Computed values

pyrochlore lutetium dititanate (Fd-3m), pressurized to 6 GPa by DFT-PBEsol => volume 10.9 Å³ per atom
SnPb2SiO8 (Immm) by DFT-PBEsol => lowest optical phonon at the zone centre (negative if imaginary) 46.97 cm⁻¹
Rb2HfBr4I2 (C2/m), +2.4% axial strain in the [010] direction by DFT-r2SCAN => energy relative to the unstrained cell 0.982 meV/atom, uniaxial stress, positive in tension 0.321 GPa
Ba3Sr3B2P2O6 (P-6m2) by MS-PBEl => volume 21.3 Å³ per atom
CaYS2 (P63/mmc) by DFT-HSE06 => calculated band gap 0.00 eV
Zn3HgS3Se (Pm) by DFT-PBEsol => bulk modulus 69 GPa
Au5Al (P4/mmm) by LAK => volume 18.4 Å³ per atom
Nb2SiP (P4mm) by DFT-HSE06 (remark: without LO-TO splitting) => highest zone-center phonon 375 cm⁻¹
Ni5InTe (P4/mmm) by optB86b-vdW => calculated band gap 0.00 eV
Cs3F2Br (P-3m1), -3% (10-10) biaxial strain by PBEsol+D3 => volume 29.9 Å³ per atom
Mg4O3F2 (C2/m) by HLE17 => electron effective mass 0.47 electron masses
K2PbZrTe4 (P2/m) by SevenNet-0 (machine-learned potential) => shear modulus (Hill average) 8.86 GPa, Young's modulus (Hill average) 23.33 GPa, Poisson's ratio (Hill average) 0.316, longitudinal speed of sound in a polycrystal 2.545 km/s, transverse speed of sound in a polycrystal 1.321 km/s, elastic Debye temperature 133.0 K
V2IrC (R3m), +0.5% uniaxial strain along [11-20] by DFT-PBEsol => lowest optical phonon at the zone centre (negative if imaginary) 115.2 cm⁻¹
beryllium peroxide (BeO2) (Pa-3) by DFT-PBEsol => volume 6.5 Å³ per atom
o-hafnium dioxide (Pca21), -2% (100) biaxial strain by DFT-PBEsol => volume 10.7 Å³ per atom; vs observed: unstrained HfO2 (P21/c): volume 11.53 Å³/atom (diffraction)
Ba2Ag2Bi2Se5S (Pm) by PBEsol+D3 (remark: doubtful: it includes the strain energy of another functional's geometry) => formation energy -0.88 eV per atom